First-principles data

Formula, Symmetry, System, Method, Static dielectric constant, experiment
KZn2BO3Cl2, R32, -, DFT-PBEsol, 5.4, -
ScAlBi2O6, Cm, -, DFT-PBEsol, 24.3, -
B8 barium oxide, -, -2.4% uniaxial strain parallel to [1-100], SG4, 27.1, unstrained BaO (Fm-3m): static permittivity 34 (dielectric measurement up to radio frequencies)
wurtz-kesterite copper zinc silicon sulfide, -, "(001) biaxial strain, ε = +1.5%", DFT-r2SCAN, 8.9, -
CaMgAsO4F, C2/c, -, DFT-r2SCAN, 10.3, -
ordered Sr2BO3Br0.5Cl0.5, P3m1, -, DFT-PBEsol, 9.5, -
B3 beryllium telluride, -, [110]–[001] shear strain: +2.25%, DFT-PBEsol, 8.6, -
gallium oxide, R-3, -, DFT-PBEsol, 14.5, "Ga2O3 (β, monoclinic, C2/m): static permittivity 10"